Calculated properties

crystal & symmetry & experiment & functional & result \\
\hline
Ba$_{2}$InBr$_{5}$ & #140 & - & HSE & calculated smallest direct gap 4.00 eV \\
Cu2CdCl4 & P-42m & - & HSE & calculated smallest direct gap 2.51 eV; mass density 3.67 g/cc; formation energy with respect to competing phases 21 meV per atom \\
Pa$_{2}$W$_{2}$O$_{11}$ & #12 & - & r²SCAN & calculated smallest direct gap 3.54 eV \\
KBeAs & #198 & - & HSE & calculated smallest direct gap 2.05 eV \\
LuBiCd$_{2}$O$_{6}$ & #148 & - & HSE & calculated smallest direct gap 2.60 eV \\
LiBeP & #62 & - & LAK & calculated smallest direct gap 2.48 eV \\
chalcopyrite AgAlSe2 & I-42d & band gap = 2.5 eV, density = 5.07 g/cm³ (chalcopyrite, X-ray) & HSE & calculated smallest direct gap 2.30 eV; mass density 4.90 g/cc; formation energy with respect to competing phases -75 meV per atom \\
Na2MgAlF7 & Imma & - & HSE & calculated smallest direct gap 9.28 eV \\
NaBe$_{2}$F$_{5}$ & #9 & - & HSE & calculated smallest direct gap 9.37 eV \\
LiCl·H$_{2}$O & #63 & - & HSE & calculated smallest direct gap 7.04 eV \\
Cu2PtCl6 & C2/m & - & HSE & calculated smallest direct gap 2.28 eV \\
Rb$_{2}$AgBi & #63 & - & HSE & calculated smallest direct gap 1.40 eV \\
CaMnSi & #129 & - & r²SCAN & calculated smallest direct gap 0.15 eV \\
BiSiTe3 & R-3 & band gap = 0.25 eV (infrared absorption edge) & HSE & calculated smallest direct gap 1.29 eV \\
ZnLi$_2$B$_2$O$_5$ & P2$_1$ & - & HSE & calculated smallest direct gap 6.55 eV; formation energy with respect to competing phases 27 meV per atom \\
CuPS & #15 & - & HSEsol & calculated smallest direct gap 1.71 eV; mass density 4.02 g/cc; formation energy with respect to competing phases 55 meV per atom \\